mBEEF gives TlPbCsCl₆ (#149) a mean atomic volume of 38 Å³/atom.
HISS gives Mo₄W₃Nb₂ (#164) (ε_biax = -0.5% in the (0001) plane) a mean atomic volume of 16 Å³/atom.
r²SCAN+D3(BJ) predicts that ordered ZrI₀.₅Cl₀.₅Br₂ (#6) has a mean atomic volume of 32 Å³/atom.
PET-MAD-S 1.6 (machine-learned potential) gives NbTa3 (P42/mmc) a mean atomic volume of 18 Å³/atom.
r2SCAN gives Al4N3As (Pmm2) a mean atomic volume of 13 Å³/atom.
r²SCAN+D3(BJ)-ATM predicts that Rb₂H₂Te (#15) (ε_biax = -0.8% in the (100) plane) has a mean atomic volume of 31 Å³/atom.
HSE06 predicts that ordered TaGe₀.₂₅Si₁.₇₅ (#99) has a mean atomic volume of 15 Å³/atom.
rVV10 predicts that ordered AuBr₀.₅I₀.₅ (#113) (uniaxially strained by +0.5% along [110]) has a mean atomic volume of 30 Å³/atom.
r2SCAN gives YRu2AlSi (I4mm) a mean atomic volume of 17 Å³/atom.
vdW-DF2 gives MgK₂GeS₄ (#121) a mean atomic volume of 26 Å³/atom.
r2SCAN gives alpha-Zr₂N₂S (uniaxially strained by -1.6% along [0001]) a mean atomic volume of 14 Å³/atom. Experimentally, unstrained Zr2N2S (P-3m1) has a volume of 14.43 Å³/atom (diffraction).
LDA gives SnGeSi2O8 (Immm) a mean atomic volume of 9 Å³/atom.
LDA predicts that GaB₃N₄ (#215) has a mean atomic volume of 7 Å³/atom.
r2SCAN gives SnCaSeO₆ (#149) a mean atomic volume of 13 Å³/atom.
r2SCAN gives Ga₃InAs₃N (#6) a mean atomic volume of 21 Å³/atom.
r²SCAN+D3(BJ) predicts that CsHS (#87) has a mean atomic volume of 25 Å³/atom.
PET-OMat-S (machine-learned potential) gives B2 GaCo (#221) a mean atomic volume of 12 Å³/atom. Experiment gives it a volume of 11.98 Å³/atom (diffraction).
r2SCAN gives 2H-InAs a mean atomic volume of 28 Å³/atom. Experimentally, InAs (F-43m) has a volume of 27.79 Å³/atom (diffraction).
r²SCAN+D4 gives cristobalite-type PNO (#24) (uniaxially strained by +1.6% along [100]) a mean atomic volume of 12 Å³/atom.
PET-MAD-S 1.6 (machine-learned potential) predicts that Ag₈SF₆ (#148) (ε_biax = +1% in the (10-10) plane) has a mean atomic volume of 16 Å³/atom.
PBEsol predicts that Ge₂BiSbSe₅ (#8) (uniaxially strained by -0.5% along [100]) has a mean atomic volume of 26 Å³/atom.
PET-OMat-S+D3(BJ) (machine-learned potential) gives wurtsalt ZrZnN₂ (#156) a mean atomic volume of 12 Å³/atom.
HSE06 predicts that Cd3HgS2Se2 (R3m) has a mean atomic volume of 27 Å³/atom.
SCAN+rVV10 predicts that ScInCu2O4 (P-3m1) (1 + 1 superlattice) has a mean atomic volume of 13 Å³/atom.